DFT results

Within Boltzmann equation in PET-MAD, on a structure that the potential relaxed and DFT didn't, LaAsO4 (space group I41/amd) (temperature: 300) is found to have a fractional contribution of the wave-like channel to κph at T = 300 K from the BTE using a machine-learning potential (MLP) of 3.71 %, a relative weight of the four-phonon channel in the scattering of phonons that carry heat, from MLIP-based Boltzmann transport at 300 K of 6.4 %, a κ-weighted median phonon MFP (MLIP, BTE, 300 K) of 33.6 nm, a lattice thermal conductivity along the a axis at 300 K from the Boltzmann transport equation with a machine learning interatomic potential of 7.31 W m-1 K-1, a lattice contribution to the thermal conductivity along b at 300 K (Boltzmann transport, ML interatomic potential) of 7.31 W m-1 K-1 and a κL,c(300 K) from MLIP + phonon BTE of 12.33 W m-1 K-1. NaTlGa₂Te₃ (space group C2/m) (temperature: 300) was studied in r²SCAN+rVV10, where its largest principal value of the r2SCAN BTE lattice thermal conductivity tensor at 300 K equals 0.80 W m-1 K-1, its κL (avg., isotopically pure, 300 K, r2SCAN-BTE) equals 0.64 W m-1 K-1, its proportion of heat-carrying phonon scattering due to four-phonon interactions in an r2SCAN BTE calculation at 300 K equals 16.8 %, its phonon MFP at 50% of cumulative κL at 300 K from the Boltzmann transport equation with r2SCAN equals 9.1 nm, its κ_lat along the a axis at 300 K from the phonon Boltzmann equation in r2SCAN equals 0.67 W m-1 K-1 and its phonon thermal conductivity along b at 300 K from r²SCAN Boltzmann transport calculations equals 0.57 W m-1 K-1. The (221) surface of Ag2HgCl4 (space group Cmmm) was studied in r²SCAN+rVV10, where its E_surf equals 0.33 J m⁻². Within hybrid DFT (HSE06), 1T-ZrSe₂ is found to have a calculated band gap of 0.96 eV. In experiments on it, the band gap is 1.12 eV (single crystal, optical absorption). Within r²SCAN+U, Na₃Li₂Cu₃Ti₄O₁₂ (space group Cmcm) is found to have a shear modulus G of 54 GPa and a Young's modulus of elasticity of 138 GPa. CuAl3Sb2Te2 (space group Pmc21) was studied in Boltzmann equation in r²SCAN, where its off-diagonal share of the lattice thermal conductivity at 300 K from r2SCAN Boltzmann transport equals 0.80 %, its κph anisotropy ratio (max/min, 300 K, r2SCAN-BTE) equals 1.71, its lowest directional κL at 300 K (r2SCAN, phonon BTE) equals 8.27 W m-1 K-1, its mean phonon Γ/ω at 300 K (r2SCAN BTE) equals 0.77 % and its κl,avg at T = 300 K (r²SCAN) equals 11.2 W m-1 K-1. Within the Boltzmann equation for a metal (on r²SCAN's electron-phonon coupling, with PBEsol's spin-orbit correction), Hf₃ZrC₄ (space group R3̄m) is found to have an electronic mean free path ℓ at T = 300 K from r²SCAN, with any spin–orbit coupling correction included of 24.9 nm, a ρph(300 K) of 15.08 μΩ cm, a 300 K resistivity of 8-nm-wide square nanowires from r2SCAN, corrected for spin-orbit interaction where applicable of 57.4 μΩ cm, an electron Drude lifetime τD at T = 300 K from r2SCAN, with spin–orbit correction if any of 29.0 fs, a r2SCAN electrical resistivity anisotropy ratio (max/min, including any SOC correction) of 1.00 and a minimum over directions of the phonon-limited resistivity ρ at 300 K (r2SCAN, with SOC correction if any) of 15.07 μΩ cm. Within Meep, on r²SCAN with the gap of HSE06, cubic RuTe₂ is found to have a wire-grid polarizer extinction ratio at 365 nm of 51.3 dB and a transmission of the wire grid at 365 nm of 53 %. V₂O₅ (space group P4/n) was studied in r²SCAN+rVV10, where its mass density equals 3.54 g/cc, its energy above the lowest-energy combination of other phases equals 34 meV atom⁻¹ and its cohesive energy equals 5.92 eV atom⁻¹. Measurements on V2O5 (Pmmn) find a density of 3.357 g/cm³ and a cohesive energy of 5.68 eV per atom (atomization enthalpy at 298 K, from measured heats, thermochemical cycle). V4Mn3Al (space group R3m) (no spin) was studied in DFT (r2SCAN), where its shear modulus G equals 94.1 GPa and its Young's modulus of elasticity equals 248 GPa. SrSnN₂ (space group R3̄m) was studied in r²SCAN+rVV10, where its formation energy from the elements equals -0.51 eV atom⁻¹. Cu₄AlSi (space group C2/m) was studied in DFT (r2SCAN), where its bulk modulus B0 equals 147 GPa.